[DFT (PBEsol)] InTlTe (indium thallium telluride) (Pnma): computed energy gap = 0.00 eV
[PET-OMat-S+D3(BJ) (machine-learned potential)] ZnHgI4 (P-4m2): minimum optical phonon frequency ω_min at the Γ point (imaginary modes negative) = 18.73 cm⁻¹
[GW (G₀W₀@PBE)] 1T-HfS2: computed lowest direct band-gap energy E_dir = 2.811 eV
[r2SCAN meta-GGA] ordered In0.5Ga2.5AsN4 (P-42m): DOS near E_F (about ±0.4 eV) = 0.118 states/eV per atom
[r²SCAN+rVV10] MgI2 (magnesium iodide) (R-3m), (0001) biaxial strain, ε = -1.5%: volume = 33.7 Å3/atom [measured: unstrained MgI2 (P-3m1): volume = 34.18 Å³/atom (150 K, diffraction)]
[DFT-LDA] YSc2Ga2N5 (yttrium scandium gallium nitride) (Imm2): m_e* = 0.29 m0
[DFT (PBEsol)] TaMoN2 (tantalum molybdenum nitride) (P3m1), [0001] axis strained uniaxially by -0.5%: DOS near E_F (about ±0.2 eV) = 0.318 states/eV per atom, energy relative to the unstrained structure = 0.564 meV atom⁻¹, σ (uniaxial, tension positive) = -3.316 GPa
[r2SCAN meta-GGA] Mo2Co intermetallic (Fm-3m), under 16 GPa: computed energy gap = 0.00 eV
[DFT (PBE)] Hf1 O6 Si1 Sn1 (P2), under 1.5 GPa: computed energy gap = 3.61 eV
[DFT-LDA] NiSi (nickel silicide) (Pmmn), (100) biaxial strain, ε = +2.4%: minimum optical phonon frequency ω_min at the Γ point (imaginary modes negative) = 168.6 cm⁻¹
[rev-vdW-DF2] SnCdO2 (tin cadmium oxide) (P4mm): volume = 17.4 Å3/atom
[MS2] TiTaRu2 intermetallic (P4/mmm): enthalpy of formation = -0.57 eV/atom